First-principles data

a learned potential, at 300 K with vibrations, on a structure that the potential relaxed and DFT didn't predicts that orthorhombic CrVO<sub>4</sub> in Cmcm has a volume at 300 K from a machine-learned potential including vibrational effects of 11.49 A^3/atom. When CrVO4 (Cmcm) is measured, the volume is 11.38 Å³/atom (diffraction).
a learned potential, at 300 K with vibrations, on a structure that the potential relaxed and DFT didn't predicts that orthorhombic CaHfO<sub>3</sub> has a volume at 300 K from a machine-learned potential including vibrational effects of 12.78 A^3/atom.
a learned potential, at 300 K with vibrations, on a structure that the potential relaxed and DFT didn't gives GaTi<sub>4</sub>N<sub>3</sub> in P6<sub>3</sub>/mmc a volume at 300 K from a machine-learned potential including vibrational effects of 11.21 A^3/atom.
a learned potential, at 300 K with vibrations, on a structure that the potential relaxed and DFT didn't predicts that Cu<sub>2</sub>NiO<sub>3</sub> in Pmmn has a volume at 300 K from a machine-learned potential including vibrational effects of 9.74 A^3/atom.
a learned potential, at 300 K with vibrations, on a structure that the potential relaxed and DFT didn't predicts that HfZr<sub>4</sub>C<sub>5</sub> in I4/m has a volume at 300 K from a machine-learned potential including vibrational effects of 12.86 A^3/atom.
a learned potential, at 300 K with vibrations, on a structure that the potential relaxed and DFT didn't gives Dy<sub>2</sub>RhGa<sub>3</sub> in Cm a volume at 300 K from a machine-learned potential including vibrational effects of 19.62 A^3/atom.
a learned potential, at 300 K with vibrations, on a structure that the potential relaxed and DFT didn't predicts that ScPd in Pm-3m has a volume at 300 K from a machine-learned potential including vibrational effects of 17.78 A^3/atom. Measurements on it find a volume of 17.69 Å³/atom (diffraction).
a learned potential, at 300 K with vibrations, on a structure that the potential relaxed and DFT didn't predicts that CoTi2O5 in Cmcm has a volume at 300 K from a machine-learned potential including vibrational effects of 11.41 A^3/atom.